DFT results

formula  symmetry  system  functional  remark  result  experiment
tetragonal BaCu2Se2  #139  P replacing Se (P_Se), substituted fraction x = 1/10  LAK  -  computed width of the largest electronic gap close to EF 0.503 eV; computed E_LUMO − E_HOMO 0.000 eV  undoped BaCu2Se2 (Pnma): band gap 1.8 eV (powder, 295 K, diffuse reflectance)
2H-vanadium disulfide  #194  two-dimensional crystal, 5-layer-thick film  PBE+D3(BJ)  -  work function 5.98 eV  -
rhombohedral BiSbSe2Te  #166  two-dimensional crystal, 3-layer-thick film  rVV10  -  VBM depth below vacuum 5.34 eV  -
L10 PtMn  -  -  DFT (PBEsol)  -  net magnetic moment μ 2.22 μ_B/atom  -
wurtzite boron phosphide  -  Ga replacing B (Ga_B), substituted fraction x = 1/18  DFT (PBE)  -  substitutional energy 1.87 eV  -
CoPt2NiSi4  Pm  Fe substituting for Ni, 1 in 4  r2SCAN meta-GGA  -  lattice parameter a 5.305 Å; b-axis lattice constant 3.401 Å; c-axis lattice parameter 5.885 Å; mean dopant–neighbour distance over the 10 closest atoms 2.512 Å; relative change in mean atomic volume -0.243 %  -
WMoN2  P63/mmc  P substituting for N, 1 in 16  DFT (PBE)  doubtful: it includes the strain energy of another functional's geometry  substitutional energy 2.14 eV  -
rhombohedral ordered Mg0.5Hg0.5Te (11-20)  #160  thickness t = 4.6 Å  PET-OMAD-S (machine-learned potential)  -  E_surf 0.22 J/m2  -
zinc blende silicon carbide  -  neutral Si vacancy (V_Si), 54-atom host supercell, C-rich regime  DFT (PBEsol)  -  E_f 7.19 eV  -
orthorhombic MgSn5O6  #25  -  PBE+D3(BJ)  -  Voigt–Reuss–Hill shear modulus 22.54 GPa; VRH-averaged elastic modulus E 56.31 GPa; Hill-averaged Poisson ratio 0.249  -
hexagonal sodium phosphide (0001)  -  thickness t = 8.8 Å  DFT (PBE)  -  VBM depth below vacuum 2.66 eV  -
monoclinic Hf5NbN6 (100)  #12  thickness t = 9.5 Å  DFT (PBEsol)  -  density of states N(E) averaged over approximately EF ± 0.2 eV 0.501 states/eV per atom  -
β-InSe  P63/mmc  sheet, 2 layers  r²SCAN+D3(BJ)  -  VBM depth below vacuum 5.92 eV  -
FeO  P42/mmc  (101) surface, 4.8 Å film  DFT (PBEsol)  not the ground state  E_surf 0.42 J/m2  -
monoclinic RuCuAl4 (100)  #11  thickness t = 4.1 Å  DFT (PBEsol)  -  E_surf 1.56 J/m2  -
monoclinic Bi2Sb4Se6Te3  #12  two-dimensional crystal, 1L nanosheet  PBE0@PBE  -  VBM depth below vacuum 6.03 eV  -
orthorhombic ZrPt (001)  #63  thickness t = 10.7 Å  DFT (PBEsol)  -  E_surf 2.13 J/m2  -
Pt2Si  I4/mmm  (100) surface, 9.9 Å film  PET-OMat-S (machine-learned potential)  -  E_surf 1.45 J/m2  -
monoclinic TaVH  #8  -  MACE-MPA-0 (machine-learned potential)  -  Voigt–Reuss–Hill shear modulus 55.05 GPa; VRH-averaged elastic modulus E 150.3 GPa  -
BaFe2S4  P63  Zn substituting for Fe, 1 in 8  DFT (PBEsol)  -  mean dopant–neighbour distance over the 4 closest atoms 2.292 Å  -
tetragonal HfNi2Si2  #139  -  r2SCAN meta-GGA  -  density of states N(E) averaged over approximately EF ± 0.2 eV 0.488 states/eV per atom  -
hexagonal TiClF (11-20)  #194  thickness t = 8.1 Å  r2SCAN meta-GGA  -  CBM depth below vacuum 3.82 eV  -
tetragonal Ti4CN3  #123  -  PET-OMat-S (machine-learned potential)  -  C44 162.7 GPa; Hill-averaged Poisson ratio 0.230; aggregate compressional wave velocity VP 9.741 km/s; vt (polycrystal) 5.768 km/s; Debye characteristic temperature from elastic data 890.2 K  -
orthorhombic ordered Ge0.25Si0.75O2  #65  -  HSE06@PBE  -  computed band gap Eg 5.94 eV  -
monoclinic Ag2Au3In5  #6  -  PET-MAD-S 1.6 (machine-learned potential)  -  mean atomic volume 21.7 A^3/atom  -
9R-zinc sulphide (11-20)  -  thickness t = 5.8 Å  RPBE+U  -  CBM depth below vacuum 3.27 eV  ZnS (cubic, F-43m): electron affinity 3.9 eV (298 K)
cubic LiRh2As (110)  #225  thickness t = 6.2 Å  r2SCAN meta-GGA  -  computed band gap Eg 0.00 eV  -
baddeleyite-type NbNO  P21/c  (010) surface, 5.0 Å film  HSE06@PBE  -  computed band gap Eg 2.02 eV  NbNO (P21/c): band gap 2.1 eV (film)
hcp lead (0001)  #194  thickness t = 17.9 Å  MEAM (force field)  -  E_surf 0.35 J/m2  Pb (fcc, Fm-3m): mean surface energy 0.61 J/m² (best value, extrapolated to 0 K)
MoAl5  P6322  (10-10) surface, 4.2 Å film  r2SCAN meta-GGA  -  work function 4.42 eV  -
tetragonal SrCaTi2O6 (100)  #121  thickness t = 5.5 Å  DFT (PBE)  -  CBM depth below vacuum 2.39 eV  -
rhombohedral ScInO3 (10-11)  #148  thickness t = 13.2 Å  DFT-LDA  -  E_surf 1.89 J/m2  -